{"formula": "Ca2Ge2NiRh", "sg": "P-4m2", "xc": "DFT-r2SCAN", "length of lattice vector a [Å]": 4.177, "c-axis length [Å]": 6.771}
{"formula": "AgS2Sb", "sg": "P2/c", "xc": "MS1", "calculated smallest valence-to-conduction band gap at the same k-point [eV]": 0.922, "experiment": "AgS2Sb (miargyrite, monoclinic, Cc): band gap 1.72 eV (powder, diffuse reflectance spectroscopy)"}
{"formula": "Fe3Al2B2", "sg": "Cmmm", "case": "(100) surface, 5.8 Å film", "xc": "DFT-PBEsol", "density of states N(E) averaged over approximately E_F ± 0.2 eV [states/eV per atom]": 0.659, "spin polarization around the Fermi energy [%]": -19.61, "maximum local spin moment [μ_B]": 2.684}
{"formula": "Mn3O6W", "sg": "R3", "case": "neutral Mn-site vacancy (VMn) (site 1 of 3), cell size N_atoms = 40", "xc": "DFT-r2SCAN", "calculated largest eigenvalue gap in the neighborhood of the Fermi level [eV]": 0.752, "calculated energy gap between occupied and unoccupied states [eV]": 0.752}
{"formula": "orthorhombic MoO3", "case": "Ge atom occupying an O lattice site (GeO) (site 1 of 3), 8.33% Ge substitution", "xc": "DD-r2SCANH", "calculated energy gap between occupied and unoccupied states [eV]": 0.000}
{"formula": "Pt2S2SeTe", "sg": "P2/m", "case": "neutral Pt antisite on the Te site (PtTe), cell size N_atoms = 24", "xc": "DFT (LDA)", "density of states N(E) averaged over approximately E_F ± 0.4 eV [states/eV per atom]": 0.167}
{"formula": "As3CdCsZn3", "sg": "Pmm2", "case": "neutral As-site vacancy (VAs) (next to 2 Cd and 2 Zn), pure-element reservoirs, 32-atom supercell", "xc": "TM", "remark": "doubtful: it includes the strain energy of another functional's geometry", "ΔE_f [eV]": 1.58}
{"formula": "Al4GaN2P3", "sg": "I-4m2", "xc": "DFT-HSE06", "electron effective mass [m₀]": 0.18}